First-principles data

compound, space group, system, method, remark, result, experimental value
Pd6AgAu3In2, Cm, -, HSE, -, atomic volume 17 A^3/atom, -
Ti6MoWCo4, I4/mmm, -, HSE, without LO-TO splitting, maximum zone-center phonon frequency (no LO-TO splitting) 309 1/cm, -
Ga4AlPSb4, R3m, -, HSE, -, atomic volume 27 A^3/atom, -
Ta2NbWC3, R3m, -, PET-OMat-S (machine-learned potential), -, elastic stiffness constant C44 35.10 GPa; ν_VRH 0.367; polycrystalline P-wave velocity 5.397 km s⁻¹; v_t (polycrystal) 2.472 km s⁻¹; Debye temperature (elastic) 360.2 K, -
Ba2Ag2CoO2Se2, I4/mmm, -, r²SCAN, doubtful: it relaxed to a cell whose proportions differ from the given one's by over 8%, formation enthalpy -1.5 eV per atom, -
AgNi5, Pmmm, -, r²SCAN, -, magnetization M 0.6 μ_B/atom, -
Fr2TlScCl6, Fm-3m, -, r²SCAN, -, atomic volume 34 A^3/atom, -
YZr3Al8, R3m, -, optB88-vdW, -, formation enthalpy -0.5 eV per atom, -
ScPtCd, I4mm, on the lattice of ScPtAu, rev-vdW-DF2, -, computed energy gap 0.0 eV, -
Sn5C3, R3m, -, GGA-PBEsol, -, formation enthalpy 0.6 eV per atom, -
BeZnSi2As4, I-42m, -, r²SCAN, -, density 4.448 g/cc; mean distance to the closest neighbouring atom 2.298 Å; lattice parameter a 5.422 Å; cell length c 10.93 Å; mean bond length between the Si site and its 4 nearest neighbours 2.384 Å, -
ordered Ta0.5Nb0.5Mo2, P-3m1, -, optB88-vdW, -, computed energy gap 0.0 eV, -
SnSi2Ge3, P3m1, -, LDA, -, formation enthalpy 0.1 eV per atom, -
KCuC2, P4/mmm, -, SG4, -, static k value 7, -
2H-WSe2, -, +0.5% uniaxial strain along [11-20], rev-vdW-DF2, -, atomic volume 21 A^3/atom, unstrained WSe2 (P63/mmc): volume 20.15 Å³/atom (diffraction)
LaIn4AgS8, R3m, -, HSE, -, "computed direct gap E_g,dir 0.946 eV", -